Simulation summary

Within SCAN, Sr₂BiNbO₆ in R-3 is found to have a hole mass (harmonic mean over directions) of 0.432 m_e.
Within r2SCAN-L, pyrite-type GeN₂ is found to have a volume of 8.7 Å³/atom.
FrAgF5 in C2/m (+2% biaxial strain in the (010) plane, other dimensions held) was studied in r2SCAN, where its lowest optical phonon at the zone centre (negative if imaginary) equals 39.75 cm⁻¹.
Within LDA, Ti3Ru2Ga in P4/mmm is found to have a volume of 14.2 Å³/atom.
Within PBEsol, CsRbCl2 in P4/mmm is found to have a bulk modulus of 19 GPa.
Within PBEsol, RhAg₄ in I4/m is found to have an elastic Debye temperature of 269.4 K.
Within r2SCAN, Cr₂Mn in Cmcm ((010) biaxial strain, ε = +0.8%) is found to have a lattice constant a of 2.830 Å, a lattice constant b of 11.80 Å, a lattice constant c of 4.008 Å, a density of 7.891 g/cm³, a mean distance to the nearest neighbour of 2.394 Å and a shortest distance from Mn to its first shell of neighbours of 2.417 Å.
As measured, unstrained Mg2PN3 (Cmc21) has a band gap of 5.0 eV (powder, diffuse reflectance). Within SOGGA11-X, wurtzite-derived Mg₂PN₃ (-0.5% [001] uniaxial strain) is found to have a calculated band gap of 7.23 eV.
Within PBEsol, half-Heusler ZrIrAs in F-43m (remark: without LO-TO splitting) is found to have a top optical phonon of 219 cm-1.
Within PET-OMat-S (machine-learned potential), Sn₄S₆SeTe in R3m is found to have an elastic constant C44 of 20.41 GPa, a Poisson's ratio (Hill average) of 0.233, a longitudinal speed of sound in a polycrystal of 3.769 km/s, a transverse speed of sound in a polycrystal of 2.224 km/s and an elastic Debye temperature of 247.7 K.
CuAl₃P₂Te₂ in P-4m2 was studied in r2SCAN, where its density equals 4.038 g/cm³, its mean distance to the nearest neighbour equals 2.457 Å, its lattice constant a equals 4.042 Å, its lattice constant c equals 11.62 Å and its mean distance from the Al site to its 4 nearest neighbours equals 2.476 Å.
TaRu₂Al in I-4m2 was studied in HSE06, where its density of states within about 0.2 eV of the Fermi level equals 0.369 states/eV per atom and its mean Fermi velocity equals 5.651 10⁵ m/s.
Within HSE06, Al3PAsSb in C2221 is found to have an energy of formation of -0.52 eV/atom.
Within rVV10, SrIn₂I₄ in C2/m ((010) biaxial strain, ε = -1.6%) (remark: without LO-TO splitting) is found to have a top optical phonon of 134 cm-1.
Sr₄GeTe₅ in I4/mmm was studied in PET-OMat-S (machine-learned potential), where its elastic constant C44 equals 13.05 GPa, its Poisson's ratio (Hill average) equals 0.249, its longitudinal speed of sound in a polycrystal equals 3.488 km/s, its transverse speed of sound in a polycrystal equals 2.017 km/s and its elastic Debye temperature equals 201.6 K.
Within r2SCAN, GaAl3SbAs3 in R3m (-1.2% uniaxial strain along [1-100]) is found to have a volume of 24.2 Å³/atom.
Within HSE06, KNa₄Cl₅ in R-3m is found to have an energy of formation of -1.96 eV/atom.
Within SevenNet-0 (machine-learned potential), In₄AsBi₃ in P-43m (remark: without LO-TO splitting) is found to have a top optical phonon of 175 cm-1.
Within HSE06, In4Al2P3Sb3 in P3m1 is found to have a calculated smallest direct gap of 0.155 eV.
Within r2SCAN, TiBiS₂ in P-6m2 is found to have a calculated band gap of 0.00 eV.
In experiments on VFe (Pm-3m), the saturation moment per atom is 0.49 μB (CuZn type, 0 K, ordered state). VFe in Pm-3m was studied in r2SCAN (remark: doubtful), where its net moment equals 0.36 μB/atom.
Experimentally, Cu2CdSnS4 (I-42m) has a band gap of 1.38 eV (tetragonal). Within HSE06, stannite Cu2CdSnS4 in I-42m is found to have a calculated band gap of 1.23 eV.
Within r2SCAN, Zn₈SeTe₇ in P3m1 (under biaxial strain of -3% in the (10-10) plane, other dimensions fixed) (remark: without LO-TO splitting) is found to have a top optical phonon of 241 cm-1.
Within r2SCAN, Ta₂WCN₂ in Pm is found to have a mean distance from the W site to its 6 nearest neighbours of 2.144 Å.
Co₅Al₂ in R-3m was studied in PBEsol, where its density of states within about 0.2 eV of the Fermi level equals 1.257 states/eV per atom, its spin polarisation near the Fermi level equals -70.14 %, its shear modulus (Hill average) equals 66.24 GPa, its Young's modulus (Hill average) equals 178.8 GPa, its elastic constant C11 equals 348.0 GPa and its elastic constant C12 equals 144.1 GPa.
Measurements on Ba2SiO4 (Pnma) find a formation enthalpy of -2284.9 kJ/mol (298 K). dibarium silicate in P2₁/m was studied in r2SCAN+D3(BJ)-ATM, where its energy of formation equals -3.23 eV/atom.
Within SCAN, IrGaGe in F-43m (at the lattice parameters of CoGaGe) is found to have a density of states within about 0.2 eV of the Fermi level of 0.431 states/eV per atom and a mean Fermi velocity of 8.874 10⁵ m/s.
Within PET-OMAD-S (machine-learned potential), Sn₃CSi₂ in Imm2 is found to have a lowest optical phonon at the zone centre (negative if imaginary) of 19.35 cm⁻¹.
YIn₂Al in P4/mmm was studied in HSE06, where its volume equals 22.8 Å³/atom.
Within HSE06, Pt₂CuAl₅ in Pm (at the lattice parameters of Ni₂CuAl₅) is found to have a density of states within about 0.2 eV of the Fermi level of 0.233 states/eV per atom.
Y₂ScInN₄ in P4/mmm ((001) biaxial strain, ε = -1.5%) was studied in HSE06, where its calculated band gap equals 0.85 eV.
Within MS-B86bl, BaCaAg₄S₄ in C2/m is found to have an energy of formation of -0.81 eV/atom.